Calculated properties

- hexagonal GaPd$_{2}$ [#189]: rev-vdW-DF2 formation energy -0.55 eV/atom [measured: GaPd2 (Pnma): formation enthalpy -0.667 eV per atom (give or take 0.021, by high-temperature direct synthesis calorimetry)]